Computed values

With PBEsol, we obtain for SrCuSb (space group P4/nmm) (on the lattice of SrCuBi) (remark: doubtful: differences from other cells or methods may come from unequal k-meshes, smearings or other settings) a shear modulus (Hill average) of 23.50 GPa, a Young's modulus (Hill average) of 58.10 GPa, an elastic constant C11 of 69.75 GPa, an elastic constant C12 of 19.61 GPa, an elastic constant C13 of 23.45 GPa and an elastic constant C33 of 58.42 GPa. Experimentally, unstrained SrCuSb (P63/mmc) has a shear modulus of 35 GPa (polycrystal, 99% dense, 295 K, sing-around ultrasonics) and a Young's modulus of 85 GPa (polycrystal, 99% dense, 295 K, sing-around ultrasonics). With optB88-vdW, we obtain for rock-salt GaTe a density of states within about 0.2 eV of the Fermi level of 0.442 states/eV per atom and a mean Fermi velocity of 10.43 10⁵ m/s. Calculations on Fe8Pt6CoPd (space group P-1, No. 2) with EAM (force field) yield a volume of 12.6 Å³/atom. With r2SCAN, we obtain for CoPtNi2Si4 (space group I4mm, No. 107) (+2.4% isotropic strain within the (001) plane) a volume of 12.3 Å³/atom.